DFT results

Formula & Space group & Theory & Largest spin moment on one atom [μB] & experiment \\
\hline
EuAu5 & P6/mmm & DFT (PBEsol) & 6.557 & ordered moment = 7 μB (single crystal, for Eu, 2 K, saturation magnetisation) \\